{"compound": "Mg₂Sc₂Te₅", "space_group": "P3̄m1, #164", "method": "r²SCAN+rVV10", "mean atomic volume [Å³ per atom]": 31.8}
{"compound": "YThAu₂AlSn", "space_group": "P4̄m2, #115", "method": "HSEsol", "mean atomic volume [Å³ per atom]": 24.8}
{"compound": "MgMnTa₂Se₆", "space_group": "R3, #146", "method": "r²SCAN+rVV10", "mean atomic volume [Å³ per atom]": 22.0}
{"compound": "LaNi2P4", "space_group": "I4/mmm", "method": "r2SCAN meta-GGA", "mean atomic volume [Å³ per atom]": 16.6}
{"compound": "Cu₃In₂Sb₄", "space_group": "Pbca, #61", "method": "r²SCAN+rVV10", "mean atomic volume [Å³ per atom]": 22.1}
{"compound": "NdNi₂SbO₆", "space_group": "P2₁2₁2₁, #19", "method": "r²SCAN+U+rVV10", "mean atomic volume [Å³ per atom]": 11.7}
{"compound": "Ag5TiS4", "space_group": "P-1", "method": "r²SCAN+rVV10", "mean atomic volume [Å³ per atom]": 19.5}
{"compound": "h-MgO", "space_group": "P6₃/mmc, #194", "method": "r²SCAN+rVV10", "mean atomic volume [Å³ per atom]": 10.9, "experiment": "MgO (Fm-3m): volume = 9.34 Å³/atom (diffraction)"}
{"compound": "Ca2La3Ge5", "space_group": "Cmcm", "method": "r2SCAN meta-GGA", "mean atomic volume [Å³ per atom]": 26.2}
{"compound": "W₂₀AlSi₉", "space_group": "I422, #97", "method": "r2SCAN meta-GGA", "mean atomic volume [Å³ per atom]": 14.5}
{"compound": "AgCuO₂", "space_group": "C2, #5", "method": "r²SCAN+U", "mean atomic volume [Å³ per atom]": 12.5, "experiment": "AgCuO2 (R-3m): volume = 12.39 Å³/atom (diffraction)"}
{"compound": "InOsO₄", "space_group": "I4₁md, #109", "method": "r2SCAN meta-GGA", "mean atomic volume [Å³ per atom]": 11.8}
{"compound": "Al₂NbO₅", "space_group": "P2, #3", "method": "r2SCAN meta-GGA", "mean atomic volume [Å³ per atom]": 10.8}
{"compound": "CoGa6O", "space_group": "P-4", "method": "r2SCAN meta-GGA", "mean atomic volume [Å³ per atom]": 15.8}
{"compound": "Rh₂OS₂", "space_group": "Ibca, #73", "method": "r²SCAN+rVV10", "mean atomic volume [Å³ per atom]": 14.6}
{"compound": "MnSnVO₆", "space_group": "P3̄1c, #163", "method": "r²SCAN+U+rVV10", "mean atomic volume [Å³ per atom]": 11.5}
{"compound": "AuGeNbO₅", "space_group": "Pca2₁, #29", "method": "r2SCAN meta-GGA", "mean atomic volume [Å³ per atom]": 11.4}
{"compound": "LaAl₃Te₆", "space_group": "C2/m, #12", "method": "r²SCAN+rVV10", "mean atomic volume [Å³ per atom]": 35.2}
{"compound": "Mg₃ScAlN₄", "space_group": "P2₁/c, #14", "method": "r2SCAN meta-GGA", "mean atomic volume [Å³ per atom]": 11.7}
{"compound": "VCuSi", "space_group": "Pmma", "method": "r2SCAN meta-GGA", "mean atomic volume [Å³ per atom]": 12.6}
{"compound": "Cu₅InTe₄", "space_group": "Pm, #6", "method": "r²SCAN+rVV10", "mean atomic volume [Å³ per atom]": 23.2}
{"compound": "Mn₅Fe₂S₈", "space_group": "I4/mmm, #139", "method": "r2SCAN meta-GGA", "mean atomic volume [Å³ per atom]": 17.3}
{"compound": "BaGd₂O₄", "space_group": "Pnma, #62", "method": "r2SCAN meta-GGA", "mean atomic volume [Å³ per atom]": 16.1}
{"compound": "CrWO₄", "space_group": "C2/m, #12", "method": "r²SCANh", "mean atomic volume [Å³ per atom]": 10.4}